Computed values

With PW91, we obtain for trigonal tin carbide (P3m1, no. 156) (remark: doubtful: it includes the strain energy of another functional's geometry) an E_f of 0.79 eV/atom. With DFT-HSE06, we obtain for hexagonal PbZnTe2 (P-6m2, no. 187) a calculated bandgap of 0.82 eV. With WC, we obtain for tetragonal ordered PdSi0.25Ge0.75 (I4mm, no. 107) a V/N of 15.3 Å³/atom. With DFT-PBE, we obtain for orthorhombic ErCr2Fe10 (Immm, no. 71) an E_f of -0.01 eV/atom. Calculations on monoclinic selenium (P2_1/c, no. 14) with rev-vdW-DF2 yield a V/N of 29.4 Å³/atom. Experiment gives it a volume of 29.81 Å³/atom (299 K, diffraction). With DFT-PBEsol, we obtain for monoclinic Co4VZrSi4 (C2/m, no. 12) a V-site bond length averaged over the 16 nearest neighbours of 2.900 Å. With DFT-PBE, we obtain for a nanosheet of tin(II) sulfide an electron affinity (EA) of 3.08 eV. With TPSS, we obtain for trigonal CdZn2S3 (P3m1, no. 156) an electron effective mass of 0.16 mₑ. Calculations on Y2CoMnO6 (P-6m2) with DFT-r2SCAN yield a calculated bandgap of 0.00 eV. With DFT-PBE, we obtain for rhombohedral PtCrO2 (R-3m, no. 166) (remark: not the ground state) a V/N of 11.5 Å³/atom. Calculations on trigonal Pb5C4Ge (P3m1, no. 156) with RPBE (remark: doubtful: it includes the strain energy of another functional's geometry) yield an E_f of 1.24 eV/atom. With Tersoff (force field), we obtain for 4H-germanium (-1.5% isotropic strain within the (0001) plane) a V/N of 22.1 Å³/atom. Measurements on unstrained Ge (Fd-3m) find a volume of 22.64 Å³/atom (298 K, diffraction). With PBE+D3(BJ), we obtain for rhombohedral Bi3Se4 (R-3m, no. 166) (+1.6% [1-100] uniaxial strain, lateral dimensions fixed) (remark: doubtful) an E(ε) − E(0) of 1.238 meV/atom. With r²SCAN+rVV10, we obtain for rhombohedral MgZnNBr (R3m, no. 160) (P = 0.5 GPa) an electron effective mass of 0.18 mₑ. Calculations on hexagonal PdNi (P-6m2, no. 187) (+1.5% equibiaxial strain in (10-10), other strain components zero) with DFT (LDA) yield a density of electronic states g(E) within roughly 0.2 eV on either side of the Fermi level of 2.124 states/eV per atom, an average vF of 1.889 10⁵ m/s, a near-EF spin polarization of -81.20 % and a largest on-site spin moment of 0.834 μ_B. Calculations on monoclinic ordered Sn0.75Ge0.25Se (Pm, no. 6) (+1% equibiaxial strain in (001), other strain components zero) with r²SCAN+rVV10 yield a directionally averaged hole effective mass (harmonic mean) of 0.330 mₑ, an E(ε) − E(0) of 1.241 meV/atom and an average in-plane stress (tensile positive) of 0.833 GPa. Calculations on tetragonal SrAl2ZrO6 (P4/mmm, no. 123) (P = 4 GPa) with DFT-r2SCAN yield a ΔV/V of -1.775 %. With PBE+U, we obtain for trigonal Rb2Cr2Al2O7 (P-3m1, no. 164) a unit-cell edge length a of 5.894 Å and a c lattice constant of 9.079 Å. With DFT-PBEsol, we obtain for rock-salt yttrium monotelluride a density of electronic states g(E) within roughly 0.2 eV on either side of the Fermi level of 0.604 states/eV per atom and an average vF of 7.579 10⁵ m/s. With PBE+D3(BJ), we obtain for W2Sn2SSe7 (Pm) an E_f of -0.35 eV/atom. With PET-MAD-S 1.6 (machine-learned potential), we obtain for rhombohedral ordered GeSe0.5Te0.5 (R-3m, no. 166) a V/N of 24.5 Å³/atom. With DFT-r2SCAN, we obtain for rhombohedral manganese metasilicate (R3c, no. 161) (P = 2.5 GPa) a largest on-site spin moment of 4.541 μ_B. With DFT-PBE, we obtain for cubic NaBaNbBiO6 (F-43m, no. 216) a V/N of 15.2 Å³/atom. With DFT-HSE06, we obtain for rhombohedral BaAl2ZrO6 (R32, no. 155) (P = 6 GPa) a calculated bandgap of 4.61 eV.